{"compound": "magnesium metasilicate (MgSiO3)", "space_group": "#155", "system": "at 6 GPa", "lab value": "MgSiO3 (Pbca) at ambient pressure: volume 10.43 Å³/atom (diffraction)", "method": "r²SCAN", "volume per atom [Å3/atom]": 8.4}
{"compound": "CrTiSi3C5", "space_group": "P3m1", "method": "r²SCAN", "volume per atom [Å3/atom]": 11.1}
{"compound": "Al2GaN3", "space_group": "#44", "method": "HSE", "volume per atom [Å3/atom]": 10.7}
{"compound": "1T-vanadium(IV) telluride", "space_group": "#164", "lab value": "VTe2 (C2/m): volume 24.47 Å³/atom (diffraction)", "method": "r2SCAN+D3(BJ)", "volume per atom [Å3/atom]": 25.6}
{"compound": "Nb2RuZn", "space_group": "P4/mmm", "method": "GGA-PBEsol", "volume per atom [Å3/atom]": 15.6}
{"compound": "Zn5S3Te2", "space_group": "#5", "system": "+3% uniaxial strain along [010]", "method": "Stillinger-Weber (force field)", "volume per atom [Å3/atom]": 23.5}
{"compound": "1T-zirconium disulphide", "method": "PET-OMAD-S+D3(BJ) (machine-learned potential)", "volume per atom [Å3/atom]": 20.4}
{"compound": "W4AlGa", "space_group": "Cmmm", "method": "SG4", "volume per atom [Å3/atom]": 15.3}
{"compound": "AgTeO3", "space_group": "#11", "method": "r²SCAN", "volume per atom [Å3/atom]": 13.8}
{"compound": "Al5AgCu4", "space_group": "#123", "method": "HSE", "volume per atom [Å3/atom]": 14.1}
{"compound": "SrCdBiF", "space_group": "P4/nmm", "system": "+1% uniaxial strain along [110]", "method": "GGA-PBEsol", "volume per atom [Å3/atom]": 23.9}
{"compound": "IrMo2", "space_group": "#139", "method": "MACE-MPA-0 (machine-learned potential)", "volume per atom [Å3/atom]": 15.3}
{"compound": "Zr2AgSi", "space_group": "P4/mmm", "method": "GGA-PBEsol", "volume per atom [Å3/atom]": 18.0}
{"compound": "GaIn3Zn2O8", "space_group": "#166", "method": "r²SCAN", "volume per atom [Å3/atom]": 12.1}
{"compound": "aluminium monotelluride (AlTe)", "space_group": "#225", "system": "+1.5% uniaxial strain along [001]", "method": "r²SCAN", "volume per atom [Å3/atom]": 25.1}
{"compound": "bcc elemental barium", "lab value": "volume 63.44 Å³/atom (300 K, diffraction)", "method": "HSE", "volume per atom [Å3/atom]": 66.8}
{"compound": "Pd3Li2O4", "space_group": "#71", "method": "MACE-MPA-0 (machine-learned potential)", "volume per atom [Å3/atom]": 11.5}
{"compound": "Zn2AuZr", "space_group": "#225", "method": "GGA-PBEsol", "volume per atom [Å3/atom]": 16.1}
{"compound": "open-framework elemental silicon (Si24)", "system": "+0.5% biaxial strain in the (010) plane", "lab value": "unstrained Si (Fd-3m): volume 20.02 Å³/atom (diffraction)", "method": "r²SCAN", "volume per atom [Å3/atom]": 21.9}
{"compound": "BiAgSrBa", "space_group": "#216", "system": "at 6 GPa", "method": "GAM", "volume per atom [Å3/atom]": 32.0}
{"compound": "CdZn2PbSe2Te2", "space_group": "#8", "method": "r²SCAN", "volume per atom [Å3/atom]": 29.3}
{"compound": "AlRuY", "space_group": "#189", "method": "PET-OMAD-S (machine-learned potential)", "volume per atom [Å3/atom]": 18.3}
{"compound": "PbSe", "space_group": "F-43m", "lab value": "PbSe (Fm-3m): volume 28.45 Å³/atom (120 K, diffraction)", "method": "HSE", "volume per atom [Å3/atom]": 40.3}
{"compound": "LiVOsGe", "space_group": "F-43m", "method": "MS-PBEl", "volume per atom [Å3/atom]": 13.0}
{"compound": "TlPbCsCl6", "space_group": "#149", "system": "+1% biaxial strain in the (11-20) plane", "method": "LDA", "remark": "doubtful: it relaxed to a cell whose proportions differ from the given one's by over 8%", "volume per atom [Å3/atom]": 33.8}
{"compound": "AlPdRh2", "space_group": "#123", "method": "r²SCAN", "volume per atom [Å3/atom]": 13.9}
{"compound": "zinc monosulfide (ZnS)", "space_group": "#156", "system": "-1% biaxial strain in the (10-10) plane", "lab value": "unstrained ZnS (8-layer polytype, P63mc): volume 19.71 Å³/atom (diffraction)", "method": "GGA-PBEsol", "volume per atom [Å3/atom]": 19.0}
{"compound": "AgAuCuSbS4", "space_group": "P222", "method": "r²SCAN", "volume per atom [Å3/atom]": 28.4}
{"compound": "strontium scandate (SrSc2O4)", "space_group": "#40", "system": "+1% biaxial strain in the (010) plane", "method": "GGA-PBEsol", "volume per atom [Å3/atom]": 16.9}
{"compound": "La3LuO6", "space_group": "P3m1", "system": "at 20 GPa", "method": "r2SCAN+SOC", "volume per atom [Å3/atom]": 13.7}
{"compound": "carborundum (SiC)", "space_group": "#65", "system": "+0.8% biaxial strain in the (001) plane", "lab value": "unstrained SiC (R3m): volume 10.36 Å³/atom (diffraction)", "method": "PBEsol+D3(BJ)", "volume per atom [Å3/atom]": 14.4}
{"compound": "GaNi2Nb", "space_group": "#71", "method": "SevenNet-l3i5 (machine-learned potential)", "volume per atom [Å3/atom]": 13.5}